Calculated properties

Q: What does PBEsol give for NiO4V (space group C2/m, no. 12) (+3% [010] uniaxial strain)?
A: The density of states within about 0.4 eV of the Fermi level is 0.382 states/eV per atom and the largest spin moment on one atom is 0.000 μB.

Task: estimate the r2SCAN result for Ca3CoNb2O9 (space group P-3m1, no. 164) (remark: doubtful: the run may have ended in a false, metastable or unconverged electronic or spin state).
Answer: density of states within about 0.4 eV of the Fermi level 0.171 states/eV per atom and spin polarisation near the Fermi level -99.93 %

Task: estimate the PBEsol result for NiO6Sr2Ta (space group Fm-3m, no. 225) (spin-unpolarized).
Answer: density of states within about 0.4 eV of the Fermi level 0.293 states/eV per atom and energy relative to the ferromagnetic start 112.5 meV per Ni atom

Q: What does LDA give for Pd5Sn (space group Pmmn, no. 59)?
A: The density of states within about 0.4 eV of the Fermi level is 0.788 states/eV per atom.

When FeSn2 (I4/mcm) is measured, the ordered moment is 1.7 μB (for Fe, at 5 K).
Task: estimate the HSEsol result for FeSn2 (space group Fddd).
Answer: density of states within about 0.4 eV of the Fermi level 0.311 states/eV per atom, spin polarisation near the Fermi level -0.48 % and largest spin moment on one atom 2.896 μB

Task: estimate the PBEsol result for InGaAlTe4 (space group P-4) (P-4 order with 67% unlike pairs).
Answer: density of states within about 0.4 eV of the Fermi level 0.320 states/eV per atom

Q: What does LDA give for Al2In2S3Se (space group C2/m, no. 12)?
A: The density of states within about 0.4 eV of the Fermi level is 0.081 states/eV per atom.

Task: estimate the MS2 result for Mg7Pd3 (space group Im-3m, no. 229) (at the lattice parameters of Pd3In7) (remark: doubtful).
Answer: density of states within about 0.4 eV of the Fermi level 0.395 states/eV per atom

Q: What does LDA give for GePdTi (space group Pnma, no. 62)?
A: The density of states within about 0.4 eV of the Fermi level is 0.453 states/eV per atom.

Task: estimate the PBEsol result for Al4AuCuY6 (space group I4/mmm, no. 139) (at the lattice parameters of Sc6CuAuAl4).
Answer: density of states within about 0.4 eV of the Fermi level 0.589 states/eV per atom, shear modulus (Hill average) 46.18 GPa, Young's modulus (Hill average) 124.8 GPa, elastic constant C11 235.0 GPa, elastic constant C12 58.56 GPa and elastic constant C13 130.4 GPa

Q: What does r²SCAN+D3(BJ) give for ScY5Zn6 (space group Immm, no. 71)?
A: The density of states within about 0.4 eV of the Fermi level is 0.772 states/eV per atom.

Task: estimate the HSE06 result for CoNb2Ru5Ta2 (space group Cm, no. 8) (Cm-ordered, unlike-pair fraction 80%).
Answer: density of states within about 0.4 eV of the Fermi level 0.313 states/eV per atom

Task: estimate the HSE06 result for LaLu5Ni2Ru4 (space group I4/mmm, no. 139).
Answer: density of states within about 0.4 eV of the Fermi level 0.366 states/eV per atom

Q: What does LDA give for AlMn2Pd3 (space group P4mm, no. 99) (FM ordering)?
A: The density of states within about 0.4 eV of the Fermi level is 0.610 states/eV per atom, the spin polarisation near the Fermi level is -8.08 % and the largest spin moment on one atom is 3.598 μB.

Q: What does PBEsol give for BaPtSi (space group P2_13, no. 198) (at the lattice parameters of BaRhSi)?
A: The density of states within about 0.4 eV of the Fermi level is 0.294 states/eV per atom.

Q: What does TPSS give for Sc5Sn3 (space group P6_3/mcm, no. 193)?
A: The density of states within about 0.4 eV of the Fermi level is 0.766 states/eV per atom.